DFT results

r2SCAN+U run on triclinic Fe3LiO4 (space group P1) finished: formation energy from the elements = -1.67 eV/atom
r²SCAN run on hexagonal CaLi2 (space group P6222) finished: formation energy from the elements = 0.06 eV/atom; vs expt.: CaLi2 (P63/mmc): formation enthalpy -8.099 kJ/mol (solution calorimetry in liquid Al)